Computed values

compound	symmetry	case	method	result	experiment
PdNi2	P-3m1	-	DFT-PBEsol	a 2.598 Å; c 6.158 Å	-
wurtzite MgTe	P63mc	Bi_Mg, 1 in 18	DFT-PBE	a 4.637 Å; c 7.553 Å; mean distance between the dopant and its 4 nearest neighbours 3.162 Å; change in average atomic volume 1.990 %	-
MgSb2O6	P42/mnm	-	DFT-PBEsol	a 4.688 Å; c 9.332 Å	a = 4.68, c = 9.21 Å (byströmite, tapiolite type)
In2AgSn	P4/mmm	-	DFT-PBE	a 3.331 Å; c 8.815 Å; crystallographic density D_x 7.745 g cm⁻³; mean nearest-neighbor separation 3.123 Å; minimum interatomic distance 3.054 Å	-
In2GeSiO7	Cm	Hf_In, 1 in 8	DFT-PBE	a 6.838 Å; cell length b 8.841 Å; c 4.887 Å; mean distance between the dopant and its 6 nearest neighbours 2.109 Å; change in average atomic volume 1.256 %	-
CaBi2	-	(001) film, about 9 Å thick	DFT-PBEsol	a 4.719 Å; cell length b 16.77 Å; mean nearest-neighbor separation 3.114 Å; thickness d from the bottommost to the topmost atom 6.870 Å	-
lithium manganese vanadium oxide (Li2MnV3O8)	R3	-	DFT-PBE	a 5.795 Å; c 14.81 Å	-
MoSSe	P3m1	V substituting for Mo (site 3 of 4), 8.33% V	PBE+D3(BJ)	a 3.215 Å; c 24.54 Å; mean distance between the dopant and its 6 nearest neighbours 2.358 Å; change in average atomic volume -0.901 %	-
Ta-Al compound Ta3Al5	P4/mmm	-	DFT-PBE	a 3.974 Å; c 8.325 Å	-
MgGa2GeN4	Pmm2	-	DFT-PBEsol	a 3.184 Å; cell length b 6.484 Å; c 4.508 Å	-
ordered Zr0.5Ti0.5Si	-	slab model of the (100) surface, about 7 Å thick (on the ordered crystal's own axes)	DFT-PBEsol	a 5.141 Å; cell length b 6.697 Å; mean nearest-neighbor separation 2.490 Å; thickness d from the bottommost to the topmost atom 5.712 Å	-
ordered Ge0.75Sn0.25	P21/m	-	DFT-PBEsol	a 6.874 Å; cell length b 4.116 Å; c 7.253 Å; crystallographic density D_x 5.448 g cm⁻³; mean nearest-neighbor separation 2.520 Å; angle between the a and c axes of the conventional cell 90.08 degrees	-
Si2CN4	Aea2	-	DFT-PBEsol	a 5.502 Å; cell length b 13.98 Å; c 4.867 Å	a = 5.44, b = 13.58, c = 4.81 Å (powder, diffraction, on the paper's own axes)
SnSi4C5	R3m	-	DFT-PBEsol	a 3.179 Å; c 39.20 Å	-
Ti-Nb-Al compound TiNbAl6	Cmmm	Sn_Al (site 2 of 3), 16.7% Sn	DFT-PBE	a 5.550 Å; cell length b 8.740 Å; c 5.556 Å; mean distance between the dopant and its 12 nearest neighbours 2.894 Å; change in average atomic volume 5.337 %	-
GeSi2C2Sn	I-4m2	Sb_Sn, 1 in 5	DFT-PBE	a 3.536 Å; c 15.21 Å; mean distance between the dopant and its 4 nearest neighbours 2.174 Å; change in average atomic volume 0.187 %	-
B2 ScCu	-	-	DFT-PBE	a 3.258 Å; crystallographic density D_x 5.209 g cm⁻³; mean nearest-neighbor separation 2.822 Å; mean nearest-neighbour (NN) distance of copper for a coordination number of 8 2.822 Å	a = 3.257 Å (experimental lattice constant quoted from earlier work)
Ti6Si6C11As	P3m1	middle pair	DFT-PBEsol	a 6.463 Å; c 16.18 Å; shortest As–As distance 4.547 Å	-
beta-Nb2N	-	-	DFT-PBEsol	a 5.253 Å; c 4.942 Å; crystallographic density D_x 8.428 g cm⁻³; mean nearest-neighbor separation 2.142 Å; mean nearest-neighbour (NN) distance of nitrogen for a coordination number of 6 2.144 Å	a = 5.267, c = 4.987 Å; Nb2N (phase not stated): density 8.08 g/cm³
chromium iron boride (CrFeB4)	P-6m2	Mn_Fe, 1 in 4	DFT-PBEsol	a 2.770 Å; c 6.955 Å; mean distance between the dopant and its 8 nearest neighbours 2.083 Å; change in average atomic volume 0.211 %	-
magnesium zinc oxide (MgZn2O3)	Imm2	Ga_Zn, 1 in 10	DFT-PBE	a 3.289 Å; cell length b 9.829 Å; c 4.606 Å; mean distance between the dopant and its 4 nearest neighbours 1.910 Å; change in average atomic volume 0.810 %	-
LaYAl2O6	Imm2	-	DFT-PBE	a 5.343 Å; cell length b 7.555 Å; c 5.360 Å	-
TiNF	I41md	-	DFT-PBEsol	a 3.853 Å; c 9.899 Å	-
potassium molybdenum telluride (KMo3Te3)	P63/m	-	DFT-PBEsol	a 9.568 Å; c 4.567 Å	a = 9.6, c = 4.6 Å